{"formula": "Mn9Pd10Pb", "sg": "P4/m", "xc": "DFT-r2SCAN", "heat of formation [eV per atom]": -0.5}
{"formula": "vacancy-ordered double perovskite Rb2PtBr6", "sg": "Fm-3m", "xc": "r2SCAN+rVV10", "mean atomic volume [A^3/atom]": 31}
{"formula": "Li2FeSiO4", "sg": "I-42m", "xc": "r2SCAN+U", "mass per unit volume [g/cc]": 3.27, "energy relative to competing phases [meV atom⁻¹]": 14}
{"formula": "RbFeCl3", "sg": "Imm2", "xc": "DFT-PBE", "mean atomic volume [A^3/atom]": 27}
{"formula": "BiSb3Te6", "sg": "R3m", "xc": "DFT-HSE06", "theoretical band gap [eV]": 0.5, "experiment": "BiSb3Te6 (alloy, R-3m): band gap 0.17 eV (FTIR absorption edge)"}
{"formula": "CeHgV2O8", "sg": "I-4m2", "xc": "DFT-r2SCAN", "total magnetic moment per atom [μB/atom]": 0.0}
{"formula": "rock-salt EuSe", "xc": "DFT-PBE", "maximum on-site magnetic moment [Bohr magnetons]": 6.79, "saturation magnetization [T]": 1.43, "modulus of the electron spin polarization P(E_F) [%]": 84, "FM stabilisation energy against the most favourable competing order [meV per magnetic atom]": 23, "experiment": "ordered moment 6.96 μB (NaCl type, for Eu, extrapolated to 0 K), saturation magnetisation 1.32 T"}
{"formula": "Fe2VO5", "sg": "Cmc21", "xc": "r2SCAN+U", "heat of formation [eV per atom]": -1.9}
{"formula": "(S2OF2)(CF4)", "sg": "P1", "xc": "r2SCAN+D3", "mass per unit volume [g/cc]": 2.22}
{"formula": "TlCdI2Cl", "sg": "Cmcm", "case": "spin polarization neglected", "xc": "DFT-r2SCAN", "heat of formation [eV per atom]": -0.9}
{"formula": "HfCo6Ge6", "sg": "P6/mmm", "xc": "DFT-r2SCAN", "mass per unit volume [g/cc]": 9.64, "energy relative to competing phases [meV atom⁻¹]": 72, "atomization energy per atom [eV per atom]": 4.62, "D(E_F) [per eV per atom]": 0.50}
{"formula": "KEuS2", "sg": "R-3m", "xc": "r2SCAN+rVV10", "remark": "the magnetic order is undecided", "total magnetic moment per atom [μB/atom]": 1.5}
{"formula": "Pb3CuO3Br2", "sg": "C2/m", "xc": "DFT-r2SCAN", "maximum on-site magnetic moment [Bohr magnetons]": 0.54, "saturation magnetization [T]": 0.00, "FM stabilisation energy against the most favourable competing order [meV per magnetic atom]": -117}
{"formula": "CsAuAsSe3", "sg": "C2/m", "xc": "r2SCAN+rVV10", "remark": "the crystal is unstable", "energy released on O2 uptake [eV per molecule]": 4.36}
{"formula": "Gd2Y3P4", "sg": "C2/m", "xc": "DFT-r2SCAN", "mean atomic volume [A^3/atom]": 25}
{"formula": "V2F9", "sg": "P1", "case": "element: Li", "xc": "DFT-r2SCAN", "V_avg for Li intercalation [V]": 4.87, "gravimetric capacity when filled with Li [mAh/g]": 96}
{"formula": "VSe", "sg": "P63/mmc", "case": "no spin", "xc": "r2SCAN+rVV10", "mass per unit volume [g/cc]": 7.00, "atomization energy per atom [eV per atom]": 4.42, "D(E_F) [per eV per atom]": 0.897}
{"formula": "GdIr2B2", "sg": "I4/mmm", "xc": "DFT-r2SCAN", "total magnetic moment per atom [μB/atom]": 1.4}
{"formula": "Ni3Mo4O16", "sg": "P2", "xc": "a learned potential, on a structure that the potential relaxed and DFT didn't", "volume of the MLFF-optimized structure without DFT optimization [A^3/atom]": 10.77, "ΔE_f with both energy and relaxation from an ML potential instead of DFT [eV per atom]": -1.657, "machine-learned force field energy above the hull of competing phases (MLFF-optimised geometry, not optimised by DFT) [meV atom⁻¹]": 88}
{"formula": "K2AgIO6", "sg": "Cmmm", "xc": "DFT-r2SCAN", "theoretical band gap [eV]": 0.1}
{"formula": "MnFeGaO4", "sg": "Imma", "xc": "r2SCAN+U", "mean atomic volume [A^3/atom]": 11}
{"formula": "KRuWO6", "sg": "P4/nmm", "xc": "DFT-r2SCAN", "mean atomic volume [A^3/atom]": 13}
{"formula": "Ca2Zr5O12", "sg": "P-1", "xc": "DFT-PBE", "mass per unit volume [g/cc]": 4.91, "energy relative to competing phases [meV atom⁻¹]": 17, "atomization energy per atom [eV per atom]": 7.14}
{"formula": "Cs2AgMnS4", "sg": "I-4", "xc": "DFT-PBE", "total magnetic moment per atom [μB/atom]": 0.2}
{"formula": "FeGa2O4", "sg": "I4_1/amd", "xc": "r2SCAN+rVV10", "mass per unit volume [g/cc]": 5.90, "energy relative to competing phases [meV atom⁻¹]": 49, "atomization energy per atom [eV per atom]": 5.10}
{"formula": "HgPdSe2", "sg": "C2/m", "xc": "DFT-HSE06", "theoretical band gap [eV]": 1.1}
{"formula": "Rh2HfGa", "sg": "Fm-3m", "xc": "DFT-r2SCAN", "mean atomic volume [A^3/atom]": 15}
{"formula": "GdRu3B2", "sg": "P6/mmm", "xc": "DFT-PBE", "mass per unit volume [g/cc]": 10.02, "energy relative to competing phases [meV atom⁻¹]": -4, "atomization energy per atom [eV per atom]": 6.52, "D(E_F) [per eV per atom]": 0.62}
{"formula": "Ni2(BO3)(CO3)", "sg": "P-1", "xc": "DFT-r2SCAN", "mass per unit volume [g/cc]": 4.57, "energy relative to competing phases [meV atom⁻¹]": 28, "atomization energy per atom [eV per atom]": 5.59, "D(E_F) [per eV per atom]": 0.08}
{"formula": "Cs2Li2Al3Cl13", "sg": "P1", "xc": "r2SCAN+rVV10", "mass per unit volume [g/cc]": 2.52, "atomization energy per atom [eV per atom]": 3.70}
{"formula": "ordered Cs0.2Rb0.4K0.4Br", "sg": "Immm", "xc": "DFT-r2SCAN", "theoretical smallest valence-to-conduction band separation at the same k-point [eV]": 4.91}
{"formula": "ZrReSi", "sg": "P-62m", "xc": "DFT-r2SCAN", "mass per unit volume [g/cc]": 10.56, "energy relative to competing phases [meV atom⁻¹]": -167, "atomization energy per atom [eV per atom]": 6.80, "D(E_F) [per eV per atom]": 0.24}